DFT results

rVV10 run on tetragonal AsCaMn (space group P4/nmm), in the unit cell of BaMnAs finished: lowest optical phonon at the zone centre (negative if imaginary) = 91.06 cm⁻¹
PET-OMAD-S (machine-learned potential) run on tetragonal Cd5S4Te (space group I-4m2) finished: formation energy = -0.56 eV/atom
PBE0 run on monoclinic Au2Cs3KP2 (space group Pm) finished: volume = 34.1 Å³/atom
MACE-MPA-0 (machine-learned potential) run on D019 Fe3Sn (space group P6_3/mmc) finished: lowest optical phonon at the zone centre (negative if imaginary) = 70.16 cm⁻¹
DFT-PBEsol run on hexagonal Ni2TeY2 (space group P-6m2) finished: density of states within about 0.2 eV of the Fermi level = 1.197 states/eV per atom, shear modulus (Hill average) = 28.36 GPa, Young's modulus (Hill average) = 76.62 GPa, elastic constant C11 = 119.9 GPa, elastic constant C12 = 68.77 GPa, elastic constant C13 = 64.42 GPa
DFT-PBEsol run on monoclinic strontium molybdate (space group C2/c) (remark: doubtful: it relaxed to a cell whose proportions differ from the given one's by over 8%) finished: formation energy = -2.54 eV/atom; vs experiment: SrMoO4 (I41/a): formation enthalpy -370 kcal/mol (298 K)
rSCAN run on tetragonal Al5CuW2 (space group P4/mmm) finished: density of states within about 0.2 eV of the Fermi level = 0.095 states/eV per atom
PBE0 run on orthorhombic gallium phosphate (space group C222_1) finished: calculated smallest direct gap = 7.383 eV; vs experiment: GaPO4 (P3121): band gap 7.1 eV
HISS run on orthorhombic AlV2 (space group Cmcm), at a pressure of 9 GPa finished: volume = 12.9 Å³/atom
HISS+SOC run on rhombohedral Al7As4Sb3 (space group R3m) finished: calculated band gap = 1.27 eV; vs experiment: Al7As4Sb3 (alloy, F-43m): band gap 1.64 eV (film, photocurrent spectrum)
DFT-PBEsol run on orthorhombic Ga3Hf2Ir3Mg3Ti (space group Imm2) finished: lowest optical phonon at the zone centre (negative if imaginary) = 66.24 cm⁻¹
DFT-HSE06 run on SiGe (space group Imm2), -1.6% biaxial strain in the (001) plane finished: calculated smallest direct gap = 1.068 eV, energy relative to the unstrained cell = 6.428 meV/atom, mean in-plane stress, positive in tension = -2.753 GPa
GW (G0W0@PBE) run on orthorhombic O5PbTi2 (space group Pmmn), at a pressure of 1.5 GPa finished: calculated smallest direct gap = 4.426 eV
DFT-r2SCAN run on tetragonal AsCaNi2Si (space group I4mm) finished: resistivity times mean free path, ρλ (along c) = 11.65 10⁻¹⁶ Ω m²
rVV10 run on Hf2SSeTe2 (space group P3m1) finished: lowest optical phonon at the zone centre (negative if imaginary) = 13.86 cm⁻¹
HSE06+D3(BJ) run on monoclinic titanium triselenide (space group P2_1/m), applied [010]–[100] shear of +1.2% finished: calculated smallest direct gap = 0.715 eV
MS-PBEl run on chalcostibite copper antimony disulfide, +3.6% uniaxial deformation along [100], cell otherwise fixed finished: calculated band gap = 0.85 eV; vs experiment: unstrained CuSbS2 (Pnma): band gap 1.5 eV (approximate)
DFT-r2SCAN run on monoclinic GaInV10 (space group C2/m) finished: formation energy = -0.06 eV/atom
SCAN+rVV10 run on hexagonal AgRbS (space group P-6m2) finished: hole mass (harmonic mean over directions) = 0.380 m_e
PET-OMat-S (machine-learned potential) run on hexagonal AsC2Ti3 (space group P6_3/mmc) finished: volume = 12.3 Å³/atom
DFT (LDA) run on monoclinic AlGaIn2S4 (space group Cm), under biaxial strain of +0.5% in the (010) plane finished: calculated smallest direct gap = 1.636 eV
DFT-PBEsol run on CrB-type GeY, under biaxial strain of -0.8% in the (001) plane (remark: without LO-TO splitting) finished: highest zone-center phonon frequency = 218 cm-1
MACE-MPA-0 (machine-learned potential) run on hexagonal yttrium indium oxide (space group P6_3cm) finished: volume = 14.5 Å³/atom; vs experiment: volume 13.86 Å³/atom (diffraction)
DFT-r2SCAN run on trigonal Al3AsNP (space group P3m1), [1-100] axis strained uniaxially by +1% finished: energy relative to the unstrained cell = 0.445 meV/atom, uniaxial stress, positive in tension = 0.846 GPa
PBEsol+SOC run on tetragonal Ir4Mg3Ti (space group P4/mmm) finished: density of states within about 0.2 eV of the Fermi level = 0.459 states/eV per atom
DFT-HSE06 run on rhombohedral CaCd2Se4Zn (space group R3m) finished: calculated band gap = 1.77 eV
rev-vdW-DF2 run on tetragonal CuRh3 (space group P4/mmm) finished: density of states within about 0.2 eV of the Fermi level = 1.065 states/eV per atom, mean Fermi velocity = 3.743 10⁵ m/s
DFT-HSE06 run on tetragonal Al3CaIr (space group I4mm) finished: density of states within about 0.2 eV of the Fermi level = 0.444 states/eV per atom
DFT-PBEsol run on orthorhombic C2RhY (space group Amm2), [010] axis strained uniaxially by -1% finished: volume = 12.9 Å³/atom
GFN1-xTB (tight binding) run on rhombohedral Si2Sn3 (space group R3m) finished: elastic constant C44 = 17.71 GPa, highest zone-centre vibration of the computed cell = 472.7 cm⁻¹, Poisson's ratio (Hill average) = 0.353, Vickers hardness (empirical estimate) = 3.121 GPa, longitudinal speed of sound in a polycrystal = 4.373 km/s, transverse speed of sound in a polycrystal = 2.082 km/s
DFT-r2SCAN run on tetragonal CaGePd2Si (space group I4mm) finished: resistivity times mean free path, ρλ (along c) = 11.70 10⁻¹⁶ Ω m²
r2SCAN+rVV10 run on monoclinic I2Se2Sn3 (space group C2/m) finished: mean distance from the Se site to its 5 nearest neighbours = 2.938 Å